Computed values

Task: estimate the DFT-HSE06 result for Be11C4N2 (space group Amm2).
Answer: theoretical Eg^dir 2.16 eV

Task: estimate the DFT-HSE06 result for TlBi3O4Br2 (space group #123).
Answer: theoretical Eg^dir 2.66 eV

Task: estimate the DFT-HSE06 result for BaFeON (space group #24).
Answer: theoretical Eg^dir 3.14 eV

Q: What does DFT-HSE06 give for RbSbBrF3 (space group #2)?
A: The theoretical Eg^dir is 4.94 eV.

Task: estimate the r2SCANh result for KCaSb (space group #129).
Answer: theoretical Eg^dir 2.61 eV, density ρ 2.85 g/cc and decomposition energy (negative if stable) -67 meV/atom

Task: estimate the HSEsol result for K3Cu3PN (space group #160).
Answer: theoretical Eg^dir 2.18 eV, density ρ 3.50 g/cc and decomposition energy (negative if stable) 115 meV/atom

Task: estimate the DFT-HSE06 result for AgSbO3 (space group #227).
Answer: theoretical Eg^dir 2.12 eV
Experiment gives it a band gap of 2.3 eV (powder, spectroscopic ellipsometry).

Q: What does DFT-HSE06 give for Cs2Hg3Te4 (space group Ibam)?
A: The theoretical Eg^dir is 2.00 eV.